Computed values

Al$_{2}$CuRh in No. 123 was studied in DFT-LDA, where its energy of formation equals -0.66 eV per atom.
NbTaMoC$_{3}$ in No. 107 was studied in GGA-PBEsol, where its energy of formation equals -0.42 eV per atom.
CaCP$_{2}$ in No. 166 was studied in r2SCAN meta-GGA, where its energy of formation equals -0.15 eV per atom.
WTiC in No. 156 was studied in PET-OMat-S (machine-learned potential), where its energy of formation equals -0.50 eV per atom.
Within GGA-PBEsol, ZrHf$_{2}$C$_{2}$N in No. 164 is found to have an energy of formation of -1.37 eV per atom.
Within PET-OMat-S (machine-learned potential), Al$_{3}$Ag in No. 139 is found to have an energy of formation of 0.04 eV per atom.
Within r2SCAN meta-GGA, Ti$_{4}$CN$_{3}$ in No. 221 (remark: doubtful: it includes the strain energy of another functional's geometry) is found to have an energy of formation of -1.75 eV per atom.
HgBe2S3 in P3m1 was studied in DFT-LDA, where its energy of formation equals -0.76 eV per atom.
Within GGA-PBEsol, Al$_{2}$NP in No. 26 is found to have an energy of formation of -0.87 eV per atom.
Within PET-OMat-S (machine-learned potential), VInNAs in No. 160 is found to have an energy of formation of -0.20 eV per atom.
Within GGA-PBEsol, HfZr$_{2}$C$_{3}$ in No. 139 is found to have an energy of formation of -0.96 eV per atom.
Within GGA-PBE, BV$_{2}$ in No. 164 is found to have an energy of formation of -0.18 eV per atom.
Within SCAN, LiI in No. 221 is found to have an energy of formation of -1.18 eV per atom. When LiI (cubic, Fm-3m) is measured, the formation enthalpy is -271 kJ/mol, or -1.4 eV/atom.
RuWTiC in No. 186 was studied in PW91, where its energy of formation equals -0.38 eV per atom.
Within GGA-PBEsol, Ti2CAl MAX phase in P63/mmc is found to have an energy of formation of -0.77 eV per atom.
Within PET-OMAD-S (machine-learned potential), CdAgSb in F-43m is found to have an energy of formation of 0.01 eV per atom.
Within PET-OMAD-S (machine-learned potential), Cu$_{2}$TaHf in No. 187 is found to have an energy of formation of 0.24 eV per atom.
Within DFT-LDA, PdSr$_{2}$S$_{3}$ in No. 71 (remark: doubtful: it includes the strain energy of another functional's geometry) is found to have an energy of formation of -1.60 eV per atom.
Within PET-OMAD-S (machine-learned potential), AuScGe in No. 186 is found to have an energy of formation of -0.80 eV per atom.
ZnCS$_{3}$ in No. 167 was studied in PBE+D4 (remark: doubtful: it includes the strain energy of another functional's geometry), where its energy of formation equals -0.11 eV per atom.
TiB in Pnma was studied in SevenNet-0 (machine-learned potential), where its energy of formation equals -0.90 eV per atom. As measured, it has a formation enthalpy of -38.3 kcal/mol (298 K, high-temperature equilibrium).
Within GGA-PBEsol, MgLaBN in No. 129 is found to have an energy of formation of -0.71 eV per atom.
beta-brass (ZnCu) was studied in PBE+D3(BJ), where its energy of formation equals -0.09 eV per atom. As measured, it has a formation enthalpy of -23.9 kJ/mol, or -0.124 eV/atom.
Al2GaN3 in Immm was studied in AM05 (remark: doubtful: it includes the strain energy of another functional's geometry), where its energy of formation equals -0.85 eV per atom.
Within r2SCAN meta-GGA, Mo$_{2}$AsN in No. 187 is found to have an energy of formation of -0.18 eV per atom.
Within GGA-PBEsol, layered perovskite MgK$_{2}$F$_{4}$ is found to have an energy of formation of -3.16 eV per atom.
Within PET-OMAD-S (machine-learned potential), Cu3Au in Fm-3m is found to have an energy of formation of 0.00 eV per atom. In the lab, Cu3Au (phase not stated) shows a formation enthalpy of -6.84 kcal/mol (298.15 K).
antifluorite Rh$_{2}$P was studied in r2SCAN meta-GGA, where its energy of formation equals -0.85 eV per atom.
Within r2SCAN meta-GGA, Zn$_{2}$MgTe$_{3}$ in No. 156 (remark: doubtful: it includes the strain energy of another functional's geometry) is found to have an energy of formation of -0.72 eV per atom.
Within PET-OMAD-S (machine-learned potential), NbTiC in No. 156 is found to have an energy of formation of -0.64 eV per atom.
Within r2SCAN meta-GGA, AlTi in No. 164 is found to have an energy of formation of -0.16 eV per atom. When AlTi (P4/mmm) is measured, the formation enthalpy is -72.8 kJ/mol (298 K).
Within GGA-PBE, InYN$_{2}$ in No. 166 (remark: doubtful: it includes the strain energy of another functional's geometry) is found to have an energy of formation of -0.70 eV per atom.